{"formula": "CsI", "sg": "P-6m2", "xc": "DFT (PBE)", "computed bandgap [eV]": 1.5, "experimental value": "CsI (Pm-3m): band gap = 6.4 eV"}
{"formula": "CdZn2P2", "sg": "P-3m1", "xc": "HSE06 hybrid DFT", "computed bandgap [eV]": 0.1}
{"formula": "PdPtTe4", "sg": "P-3m1", "xc": "HSE06 hybrid DFT", "computed bandgap [eV]": 0.0}
{"formula": "GaLi3O4Rb2", "sg": "Ibam", "xc": "HSE06 hybrid DFT", "computed bandgap [eV]": 5.3}
{"formula": "F6K2Si", "sg": "P-3m1", "xc": "DD-RSH-CAM", "computed bandgap [eV]": 14.6, "experimental value": "F6K2Si (Fm-3m): optical gap = 9.6 eV (powder, 7.3 K, exciton peak in synchrotron VUV luminescence excitation spectrum)"}
{"formula": "CuTiF7", "sg": "Imma", "xc": "r2SCAN meta-GGA", "computed bandgap [eV]": 1.7}
{"formula": "Rb2S2Sr", "sg": "Ibam", "xc": "HSE06 hybrid DFT", "computed bandgap [eV]": 3.1}
{"formula": "AgNbO3", "sg": "Cmcm", "xc": "HSE06 hybrid DFT", "computed bandgap [eV]": 2.4, "experimental value": "AgNbO3 (phase not stated): band gap = 2.8 eV (approximate)"}
{"formula": "NiMn2Cr2Se6", "sg": "C2/m", "xc": "r2SCAN meta-GGA", "computed bandgap [eV]": 0.1}
{"formula": "Mg5Ni2O8", "sg": "Immm", "xc": "r2SCAN+U", "computed bandgap [eV]": 1.3}
{"formula": "BaHg2F6", "sg": "P-6", "xc": "r2SCAN meta-GGA", "computed bandgap [eV]": 2.6}
{"formula": "BiLu2O4Zr", "sg": "P4/mmm", "xc": "r2SCANh", "computed bandgap [eV]": 0.0}
{"formula": "H3LiMg", "sg": "R3c", "xc": "HSE06 hybrid DFT", "computed bandgap [eV]": 5.1}
{"formula": "ClSc", "sg": "R-3m", "xc": "r2SCAN meta-GGA", "computed bandgap [eV]": 0.0}
{"formula": "Rb2Mg2O3", "sg": "I213", "xc": "HSE06 hybrid DFT", "computed bandgap [eV]": 3.1}
{"formula": "B3CuS8SiZn", "sg": "P-4", "xc": "HSE06 hybrid DFT", "computed bandgap [eV]": 3.5}
{"formula": "Li3AlN2", "sg": "I-42d", "xc": "HSE06 hybrid DFT", "computed bandgap [eV]": 4.0, "experimental value": "Li3AlN2 (Ia-3): band gap = 4.4 eV (direct)"}
{"formula": "Ag6Mg2Ni3O8", "sg": "P2/m", "xc": "r2SCAN meta-GGA", "computed bandgap [eV]": 0.0}
{"formula": "CrCsF4", "sg": "P-62m", "xc": "r2SCAN+U+rVV10", "computed bandgap [eV]": 3.3}
{"formula": "CaHfLu2O6", "sg": "P21", "xc": "r2SCANh", "computed bandgap [eV]": 4.2}
{"formula": "TiNiAs", "sg": "Pnma", "xc": "DFT (PBEsol)", "computed bandgap [eV]": 0.0}
{"formula": "double perovskite Ba2LuO6Ta", "xc": "HSE06 hybrid DFT", "computed bandgap [eV]": 5.0}
{"formula": "F2HfO6Ta2", "sg": "Cm", "xc": "r2SCAN meta-GGA", "computed bandgap [eV]": 3.7}
{"formula": "F11Mn3Rb4", "sg": "P4/mmm", "xc": "r2SCAN+U", "computed bandgap [eV]": 0.0}
{"formula": "MgTlBi", "sg": "Pnma", "xc": "HSE06 hybrid DFT", "computed bandgap [eV]": 0.2}
{"formula": "Ba2BeAs2", "sg": "Pnnm", "xc": "HSE06 hybrid DFT", "computed bandgap [eV]": 0.9}
{"formula": "GaTaO4", "sg": "P21", "xc": "HSEsol", "computed bandgap [eV]": 4.7, "experimental value": "GaTaO4 (P2/c): band gap = 4.61 eV (powder, diffuse reflectance)"}
{"formula": "As3Ba2RbTh", "sg": "Cc", "xc": "HSE06 hybrid DFT", "computed bandgap [eV]": 1.2}
{"formula": "B2Nb2Sn", "sg": "P-6m2", "xc": "DFT (PBE)", "computed bandgap [eV]": 0.0}
{"formula": "KCu3Te2", "sg": "C2/m", "xc": "an optimally tuned hybrid with spin-orbit coupling", "computed bandgap [eV]": 1.2}
{"formula": "NdBi", "sg": "Fm-3m", "xc": "r2SCAN+rVV10", "remark": "4f levels left out", "computed bandgap [eV]": 0.0}
{"formula": "Li2CuSb", "sg": "F-43m", "xc": "HSEsol", "computed bandgap [eV]": 0.9}